Calculated properties

MACE-MPA-0 (machine-learned potential) predicts that rhombohedral GeSe [R3m] has a Voigt–Reuss–Hill shear modulus of 14.96 GPa, a Hill-averaged Young's modulus of 38.51 GPa, a C11 of 80.84 GPa, a C12 of 24.91 GPa, a C13 of 23.67 GPa and a C33 of 23.53 GPa.
SevenNet-l3i5 (machine-learned potential) predicts that rhombohedral AlBi₃O₆ [R3] has a Voigt–Reuss–Hill shear modulus of 15.32 GPa, a Hill-averaged Young's modulus of 43.57 GPa, a C11 of 161.9 GPa, a C12 of 129.2 GPa, a C13 of 61.31 GPa and a C33 of 91.65 GPa.
DFT-LDA predicts that orthorhombic Zr₂PbBaO₆ [Pmm2] has a Voigt–Reuss–Hill shear modulus of 76.37 GPa and a Hill-averaged Young's modulus of 197.0 GPa.
DFT-LDA gives orthorhombic AuAgS [Cmcm] a Voigt–Reuss–Hill shear modulus of 14.07 GPa, a Hill-averaged Young's modulus of 38.63 GPa, a Hill-averaged Poisson ratio of 0.372, a polycrystalline longitudinal sound velocity of 2.648 km/s and an aggregate shear-wave velocity V_S of 1.194 km/s.
SevenNet-0 (machine-learned potential) predicts that tetragonal AlIn₄N₅ [I4/mmm] has a Voigt–Reuss–Hill shear modulus of 78.18 GPa, a Hill-averaged Young's modulus of 204.6 GPa, a C11 of 308.2 GPa, a C12 of 107.8 GPa, a C13 of 137.9 GPa and a C33 of 226.0 GPa.
DFT (PBE) predicts that wurtzite GaN has a Voigt–Reuss–Hill shear modulus of 104.4 GPa, a Hill-averaged Young's modulus of 260.2 GPa, a C11 of 323.5 GPa, a C12 of 111.6 GPa and a C13 of 78.22 GPa. Experimentally, it has a shear modulus of 120 GPa (isotropic average), a Young's modulus of 294 GPa, a C11 of 390 GPa (wurtzite, single crystal, bulk), a C12 of 145 GPa (single crystal, 300 K) and a C13 of 92 GPa (wurtzite, single crystal, 303 K, resonant ultrasound spectroscopy with laser-Doppler interferometry).
rigid-ion Morse (force field) predicts that TiSnSi2O8 [P-4m2] has a Voigt–Reuss–Hill shear modulus of 25.99 GPa, a Hill-averaged Young's modulus of 71.91 GPa, a C11 of 151.2 GPa, a C12 of 62.30 GPa, a C13 of 93.12 GPa and a C33 of 125.0 GPa.
SevenNet-l3i5 (machine-learned potential) gives cubic Ca₂Si a Voigt–Reuss–Hill shear modulus of 18.91 GPa, a Hill-averaged Young's modulus of 47.99 GPa, a C11 of 68.88 GPa, a C12 of 17.53 GPa, a C44 of 15.38 GPa and a Hill-averaged Poisson ratio of 0.269.
SevenNet-l3i5 (machine-learned potential) gives tetragonal AuCe₂O₄ [I4/mmm] a Voigt–Reuss–Hill shear modulus of 29.51 GPa, a Hill-averaged Young's modulus of 83.08 GPa, a C11 of 327.3 GPa, a C12 of 191.4 GPa, a C13 of 68.01 GPa and a C33 of 173.1 GPa.
PET-MAD-S 1.6 (machine-learned potential) gives monoclinic Cd₆S₂SeTe₃ [Cm] a Voigt–Reuss–Hill shear modulus of 12.88 GPa and a Hill-averaged Young's modulus of 35.26 GPa.
PET-MAD-S 1.6 (machine-learned potential) gives Ga4BAs2Sb3 [R3m] a Voigt–Reuss–Hill shear modulus of 39.68 GPa, a Hill-averaged Young's modulus of 98.03 GPa, a C11 of 117.0 GPa, a C12 of 33.56 GPa, a C13 of 29.14 GPa and a C33 of 138.6 GPa.
PET-OMat-S (machine-learned potential) predicts that cubic InCuLi₂ [Fm-3m] has a Voigt–Reuss–Hill shear modulus of 14.13 GPa, a Hill-averaged Young's modulus of 37.97 GPa, a C11 of 43.69 GPa, a C12 of 38.98 GPa, a C44 of 36.59 GPa and a Hill-averaged Poisson ratio of 0.344.
PET-MAD-S 1.6 (machine-learned potential) predicts that cubic SnTe [Fm-3m] (on the lattice of GeTe) has a Voigt–Reuss–Hill shear modulus of 28.90 GPa, a Hill-averaged Young's modulus of 79.28 GPa, a C11 of 253.1 GPa, a C12 of 27.61 GPa, a C44 of 5.75 GPa and a Hill-averaged Poisson ratio of 0.371.
PET-OMAD-S (machine-learned potential) predicts that hexagonal GaAuO₂ [P6₃/mmc] (on the lattice of AgGaO2) has a Voigt–Reuss–Hill shear modulus of 61.76 GPa, a Hill-averaged Young's modulus of 164.9 GPa, a C11 of 248.8 GPa, a C12 of 98.40 GPa, a C13 of 105.8 GPa and a C33 of 426.7 GPa.
PET-MAD-S 1.6 (machine-learned potential) predicts that alpha-cristobalite-like CO₂ has a Voigt–Reuss–Hill shear modulus of 146.2 GPa, a Hill-averaged Young's modulus of 326.3 GPa, a C11 of 373.2 GPa, a C12 of 27.91 GPa, a C13 of 66.13 GPa and a C33 of 227.5 GPa. In experiments on CO2 (solid, Pa-3), the Young's modulus is 13.12 GPa (80 K).
PET-MAD-S 1.6 (machine-learned potential) predicts that trigonal GaIn₂N₃ [P3m1] has a Voigt–Reuss–Hill shear modulus of 64.06 GPa, a Hill-averaged Young's modulus of 168.2 GPa, a C11 of 249.6 GPa, a C12 of 102.3 GPa, a C13 of 84.89 GPa and a C33 of 304.5 GPa.
DFT (PBE) gives diamond cubic Si a Voigt–Reuss–Hill shear modulus of 62.67 GPa, a Hill-averaged Young's modulus of 152.1 GPa, a C11 of 152.5 GPa, a C12 of 56.27 GPa and a C44 of 74.79 GPa. Experimentally, it has a shear modulus of 66.2 GPa, a Young's modulus of 165 GPa (single crystal, whisker), a C11 of 165.7 GPa (diamond cubic, single crystal, 300 K, picosecond acoustics phonon imaging), a C12 of 65.23 GPa (single crystal, 298 K) and a C44 of 79.2 GPa (cubic, single crystal, 298 K).
SevenNet-l3i5 (machine-learned potential) predicts that rhombohedral AgBiO₂ [R-3m] has a Voigt–Reuss–Hill shear modulus of 17.34 GPa, a Hill-averaged Young's modulus of 48.92 GPa, a C11 of 117.5 GPa, a C12 of 63.12 GPa, a C13 of 77.25 GPa and a C33 of 168.3 GPa.
MACE-MPA-0 (machine-learned potential) predicts that orthorhombic CuCoSi₂ [Pmc2₁] has a Voigt–Reuss–Hill shear modulus of 56.84 GPa and a Hill-averaged Young's modulus of 150.3 GPa.
SevenNet-0 (machine-learned potential) predicts that InSbOF5 [C2/m] has a Voigt–Reuss–Hill shear modulus of 9.41 GPa, a Hill-averaged Young's modulus of 24.84 GPa, a Hill-averaged Poisson ratio of 0.321, a polycrystalline longitudinal sound velocity of 2.794 km/s, an aggregate shear-wave velocity V_S of 1.436 km/s and a θ_D from the mean sound velocity of 190.7 K.
PET-OMat-S (machine-learned potential) gives tetragonal Sn₂Re₅ScC₂ [I4/mmm] a Voigt–Reuss–Hill shear modulus of 70.77 GPa, a Hill-averaged Young's modulus of 192.5 GPa, a C11 of 355.8 GPa, a C12 of 245.3 GPa, a C13 of 128.2 GPa and a C33 of 364.1 GPa.
PET-OMat-S (machine-learned potential) gives tetragonal Ni₂CoRuSi₈ [P4mm] a Voigt–Reuss–Hill shear modulus of 45.04 GPa, a Hill-averaged Young's modulus of 122.9 GPa, a C11 of 203.0 GPa, a C12 of 106.3 GPa, a C13 of 137.2 GPa and a C33 of 196.8 GPa.
optB88-vdW gives CdCl2-type CdBr₂ a Voigt–Reuss–Hill shear modulus of 9.84 GPa, a Hill-averaged Young's modulus of 25.66 GPa, a C11 of 48.60 GPa, a C12 of 19.12 GPa and a C13 of 11.47 GPa.
DFT (PBEsol) gives SnZrO3 [Pm-3m] (at 5 GPa) a Voigt–Reuss–Hill shear modulus of 82.52 GPa, a Hill-averaged Young's modulus of 216.4 GPa, a C11 of 369.4 GPa, a C12 of 102.2 GPa and a C44 of 59.16 GPa.
DFT (PBEsol) predicts that anatase HfO2 [I41/amd] (remark: doubtful) has a Voigt–Reuss–Hill shear modulus of 46.45 GPa, a Hill-averaged Young's modulus of 128.9 GPa, a Hill-averaged Poisson ratio of 0.387, a polycrystalline longitudinal sound velocity of 5.493 km/s, an aggregate shear-wave velocity V_S of 2.356 km/s and a θ_D from the mean sound velocity of 329.5 K. Measurements on HfO2 (P21/c) find a shear modulus of 109.2 GPa (powder, sonic resonance at room temperature) and a Debye temperature of 484 K (polycrystal, from elastic constants, from sonic-resonance elastic moduli). Measurements on HfO2 (phase not stated) find a Young's modulus of 220 GPa and a Poisson's ratio of 0.2.
DFT (PBEsol) predicts that CdZn5O6 [P3m1] has a Voigt–Reuss–Hill shear modulus of 33.75 GPa, a Hill-averaged Young's modulus of 93.45 GPa, a C11 of 180.2 GPa, a C12 of 110.5 GPa and a C13 of 104.6 GPa.
DFT (PBEsol) gives InAl3O6 [R-3] a Voigt–Reuss–Hill shear modulus of 95.81 GPa, a Hill-averaged Young's modulus of 242.3 GPa, a C11 of 372.2 GPa, a C12 of 104.0 GPa and a C13 of 75.47 GPa.
PET-OMAD-S (machine-learned potential) predicts that monoclinic Al₂In₃P₄Sb [Cm] has a Voigt–Reuss–Hill shear modulus of 31.22 GPa, a Hill-averaged Young's modulus of 80.58 GPa, a Hill-averaged Poisson ratio of 0.290, a hardness (Vickers, empirical estimate) of 4.715 GPa, a polycrystalline longitudinal sound velocity of 4.960 km/s and an aggregate shear-wave velocity V_S of 2.696 km/s.
MACE-MPA-0+D3(BJ) (machine-learned potential) gives zinc-blende CdS [F-43m] a Voigt–Reuss–Hill shear modulus of 12.13 GPa, a Hill-averaged Young's modulus of 33.96 GPa, a C11 of 63.15 GPa, a C12 of 53.62 GPa, a C44 of 22.22 GPa and a Hill-averaged Poisson ratio of 0.400. In experiments on CdS (P63mc), the shear modulus is 15 GPa, the Young's modulus is 42 GPa and the Poisson's ratio is 0.38.
PET-MAD-S 1.6 (machine-learned potential) gives tetragonal GeO₂ [P4₁2₁2] a Voigt–Reuss–Hill shear modulus of 24.74 GPa, a Hill-averaged Young's modulus of 51.63 GPa, a C11 of 44.71 GPa, a C12 of 0.88 GPa, a C13 of 8.99 GPa and a C33 of 42.89 GPa. In the lab, GeO2 (amorphous, vitreous) shows a shear modulus of 18.1 GPa (298 K) and a Young's modulus of 45 GPa (77 K).
CHGNet 0.3.0 (machine-learned potential) predicts that Au [Fm-3m] has a Voigt–Reuss–Hill shear modulus of 7.73 GPa, a Hill-averaged Young's modulus of 22.64 GPa, a C11 of 115.3 GPa, a C12 of 103.4 GPa, a C44 of 9.19 GPa and a Hill-averaged Poisson ratio of 0.465. Experiment gives it a shear modulus of 29 GPa, a Young's modulus of 80 GPa (fcc, 298 K), a C11 of 192.5 GPa (single crystal), a C12 of 162 GPa (cubic, single crystal, 298 K, adiabatic), a C44 of 40 GPa (single crystal) and a Poisson's ratio of 0.44 (annealed).
DFT (PBEsol) predicts that antiperovskite Ca3BiN [Pm-3m] (on the lattice of Ca3AuN) has a Voigt–Reuss–Hill shear modulus of 57.23 GPa, a Hill-averaged Young's modulus of 135.7 GPa, a C11 of 151.1 GPa, a C12 of 32.36 GPa and a C44 of 55.84 GPa.